IrThC₆ (space group #69), non-spin-polarized
functional: r²SCAN+rVV10
formation energy: -0.18 eV/atom

calcium carbonate (CaCO₃) (space group #198)
functional: DFT-PBE
magnetic moment: 0.00 μB/atom

ScKRb₂F₆ (space group #146)
functional: DFT-r2SCAN
formation energy: -3.54 eV/atom

MoMn₂O₅ (space group #141)
functional: r²SCAN+U
largest atomic moment: 4.22 μB
magnetisation: 0.00 T
lead of parallel spins over the best other order: -36 meV per magnetic atom

Fe₆ScP₄ (space group #187)
functional: DFT-r2SCAN
largest atomic moment: 2.25 μB
magnetisation: 0.00 T
size of the spin polarisation at Fermi level: 0.0 %
lead of parallel spins over the best other order: -55 meV per magnetic atom

Mg₂BaSb₂ (space group #164)
functional: DFT-PBE
density: 4.34 g/cm³
cohesive energy: 2.84 eV/atom
observed: density = 4.47 g/cm³ (Al2CaSi2 type, X-ray density)

AgAuI4 (space group P21/c)
functional: HSE06+D3
volume: 31.6 Å³/atom

FeMn₅O₈ (space group #119)
functional: DFT-r2SCAN
density: 4.97 g/cm³
energy above competing phases: 16 meV/atom
cohesive energy: 5.10 eV/atom
states at Fermi level: 0.23 per eV per atom

YMnPt (space group P63/mmc)
functional: DFT-r2SCAN
largest atomic moment: 3.79 μB
magnetisation: 0.00 T
size of the spin polarisation at Fermi level: 0.0 %
lead of parallel spins over the best other order: -68 meV per magnetic atom

Ni₃CaO₆ (space group #12)
functional: r²SCAN+rVV10
volume: 11.2 Å³/atom

Cs2Ni3S4 (space group Fmmm)
functional: r²SCAN+rVV10
formation energy: -0.91 eV/atom

ordered Cs₀.₅K₁.₅O (space group #166)
functional: DFT-HSE06
formation energy: -0.93 eV/atom

Al₆PtMo (space group #129)
functional: DFT-r2SCAN
density: 4.86 g/cm³
energy above competing phases: 185 meV/atom
cohesive energy: 4.47 eV/atom
states at Fermi level: 0.10 per eV per atom

elpasolite InNaCs₂F₆
functional: r²SCAN, from the elastic constants
longitudinal sound speed of a polycrystal: 3.77 km/s
shear sound speed of a polycrystal: 2.11 km/s
Debye temperature from the elastic constants: 269 K

CoF3 (space group P4/mbm)
functional: r²SCAN+U
volume: 13.8 Å³/atom
observed: CoF3 (R-3c): volume = 12.09 Å³/atom (diffraction)

Cs₂HBr (space group #166)
functional: DFT-r2SCAN
formation energy: -1.12 eV/atom